DFT results

Formula & Space group & experimental value & Functional & Remark & Result \\
\hline
HfScLuC2 & No. 44 & - & GAM & - & volume 16.2 Å³/atom \\
ordered Rb0.5K0.5Ba0.5Sr0.5Br3 & No. 146 & - & DFT-PBEsol & - & effective mass of electrons 0.38 m0 \\
Sn2AgIn2 & No. 156 & - & DFT-PBEsol & - & ΔHf 0.04 eV atom⁻¹ \\
SnHgCu2Te2Se2 & No. 42 & - & MACE-MPA-0 (machine-learned potential) & - & ΔHf -0.23 eV atom⁻¹ \\
Ga8N5P3 & No. 156 & - & PET-OMat-S (machine-learned potential) & - & ΔHf -0.26 eV atom⁻¹ \\
Cd3AsClI2 & Pm & - & HSE12s & - & bulk modulus B0 21 GPa \\
Cu2V & No. 191 & - & SevenNet-0 (machine-learned potential) & - & C44 53.79 GPa; Voigt-Reuss-Hill Poisson ratio ν_VRH 0.320; polycrystalline longitudinal elastic wave velocity vl 5.705 km s⁻¹; speed of sound (shear waves, polycrystal) 2.935 km s⁻¹; Debye temperature from elastic constants 424.9 K \\
CsCl-type CoSi & - & CoSi (B20 cubic, P213): highest zone-centre phonon = 423.4 cm⁻¹ (single crystal, 40 K, inelastic neutron scattering) & PET-OMat-S (machine-learned potential) & without LO-TO splitting & top zone-centre optical mode 265 cm⁻¹ \\